First-principles data

## Y2OH4 (space group R-3m)
DFT-PBEsol results
remark: without LO-TO splitting
highest Γ-point phonon frequency: 1484 cm⁻¹

## CdCu2GeS4 (space group I-42m)
DFT-PBEsol results
remark: without LO-TO splitting
highest Γ-point phonon frequency: 369 cm⁻¹
measured: CdCu2GeS4 (Pmn21): highest zone-centre phonon = 388 cm⁻¹ (powder, 295 K, micro-Raman)

## PtSn2Te6 (space group P-3m1)
r2SCAN+rVV10 results
remark: without LO-TO splitting
highest Γ-point phonon frequency: 188 cm⁻¹

## In4AgNi (space group P4/mmm)
DFT-HSE06 results
remark: without LO-TO splitting
highest Γ-point phonon frequency: 182 cm⁻¹

## NbWGe2Si2 (space group C2/m)
PET-MAD-S 1.6 (machine-learned potential) results
remark: without LO-TO splitting
highest Γ-point phonon frequency: 341 cm⁻¹

## 2H β-GaSe, +1.5% [1-100] uniaxial strain, lateral dimensions fixed
r2SCAN+D3(BJ) results
remark: without LO-TO splitting
highest Γ-point phonon frequency: 307 cm⁻¹
measured: unstrained GaSe (hexagonal layered (beta), P63/mmc): highest zone-centre phonon = 306.4 cm⁻¹ (single crystal, Raman scattering)

## Cu2MoBr6 (space group R-3)
r2SCAN+rVV10 results
remark: doubtful: the run may have ended in a false, metastable or unconverged electronic or spin state; without LO-TO splitting
highest Γ-point phonon frequency: 231 cm⁻¹

## In5GaN5As (space group P3m1)
DFT-r2SCAN results
remark: without LO-TO splitting
highest Γ-point phonon frequency: 618 cm⁻¹

## PdHf3 (space group P4/mmm)
HSE12s results
remark: without LO-TO splitting
highest Γ-point phonon frequency: 147 cm⁻¹

## Li3PTeSe3 (space group Cm), biaxial ε∥ = -0.75%, (100) plane
DFT-PBEsol results
remark: without LO-TO splitting
highest Γ-point phonon frequency: 427 cm⁻¹

## ordered HgSe0.5Te0.5 (space group R3m), biaxially strained by +4.5% in the (11-20) plane, cell otherwise fixed
DFT-PBEsol results
remark: without LO-TO splitting
highest Γ-point phonon frequency: 143 cm⁻¹

## In2Tl3Cl2Br3 (space group Cm), biaxial ε∥ = -2.4%, (001) plane
CHGNet 0.3.0 (machine-learned potential) results
remark: without LO-TO splitting
highest Γ-point phonon frequency: 109 cm⁻¹

## ordered Sc0.25Ga0.25Al0.5N (space group Pmm2)
DFT-r2SCAN results
remark: without LO-TO splitting
highest Γ-point phonon frequency: 718 cm⁻¹

## SnZnCu2Se4 (space group I-42m), uniaxial [110] strain of -2.4%
vdW-DF-C09 results
remark: without LO-TO splitting
highest Γ-point phonon frequency: 228 cm⁻¹
measured: unstrained SnZnCu2Se4 (I-4): highest zone-centre phonon = 236 cm⁻¹ (powder, Raman)

## ordered Mg0.75Zn0.25O (space group R-3m)
DFT-PBEsol results
remark: without LO-TO splitting
highest Γ-point phonon frequency: 649 cm⁻¹

## Pb2CdSnSe4 (space group R3m), -0.8% uniaxial strain along [0001]
DFT-PBEsol results
remark: without LO-TO splitting
highest Γ-point phonon frequency: 157 cm⁻¹

## Ti5Ru3 (space group P4/mmm)
DFT-HSE06 results
remark: without LO-TO splitting
highest Γ-point phonon frequency: 362 cm⁻¹

## CuK2Cl (space group Cmcm)
DFT (LDA) results
remark: without LO-TO splitting
highest Γ-point phonon frequency: 255 cm⁻¹

## SnCoLa3 (space group Pm-3m), biaxial ε∥ = +0.8%, (111) plane
DFT-PBEsol results
remark: without LO-TO splitting
highest Γ-point phonon frequency: 131 cm⁻¹

## TiLa2MgO6 (space group R-3)
SOGGA results
remark: without LO-TO splitting
highest Γ-point phonon frequency: 724 cm⁻¹
measured: TiLa2MgO6 (P21/c): highest zone-centre phonon = 722.2 cm⁻¹ (powder, Raman)

## bcc SeF6 (space group Im-3m)
rev-vdW-DF2 results
remark: without LO-TO splitting
highest Γ-point phonon frequency: 685 cm⁻¹

## SnTi2 (space group P6_3/mmc)
DFT-PBEsol results
remark: without LO-TO splitting
highest Γ-point phonon frequency: 287 cm⁻¹

## PH2F3 (space group Cmcm), at 1.5 GPa
r2SCAN+D3(BJ) results
remark: doubtful: it relaxed to a cell whose proportions differ from the given one's by over 8%; without LO-TO splitting
highest Γ-point phonon frequency: 2680 cm⁻¹

## VMgI4 (space group R-3m)
r2SCAN+D3(BJ) results
remark: without LO-TO splitting
highest Γ-point phonon frequency: 284 cm⁻¹

## MgNi2Zn3 (space group P6/mmm)
PET-OMat-S (machine-learned potential) results
remark: without LO-TO splitting
highest Γ-point phonon frequency: 308 cm⁻¹

## Hg5PbSe2Te4 (space group Cm), P = 2 GPa
PET-OMat-S+D3(BJ) (machine-learned potential) results
remark: without LO-TO splitting
highest Γ-point phonon frequency: 187 cm⁻¹

## Cd2K2OSe2 (space group C2/m)
DFT-r2SCAN results
remark: without LO-TO splitting
highest Γ-point phonon frequency: 580 cm⁻¹

## PbSn2Si5 (space group Cm)
PET-MAD-S 1.6 (machine-learned potential) results
remark: without LO-TO splitting
highest Γ-point phonon frequency: 479 cm⁻¹

## AlScCl6 (space group C2), using the YAlCl6 cell parameters
HSE06+D3 results
remark: without LO-TO splitting
highest Γ-point phonon frequency: 379 cm⁻¹

## MgHg2Se2Te (space group Immm)
DFT-r2SCAN results
remark: without LO-TO splitting
highest Γ-point phonon frequency: 174 cm⁻¹

## ordered Hf0.5Zr0.5RuBi (space group P-4m2)
DFT-HSE06 results
remark: without LO-TO splitting
highest Γ-point phonon frequency: 194 cm⁻¹

## Zn2MgF6 (space group P-31m), P = 12 GPa
DFT-PBEsol results
remark: without LO-TO splitting
highest Γ-point phonon frequency: 540 cm⁻¹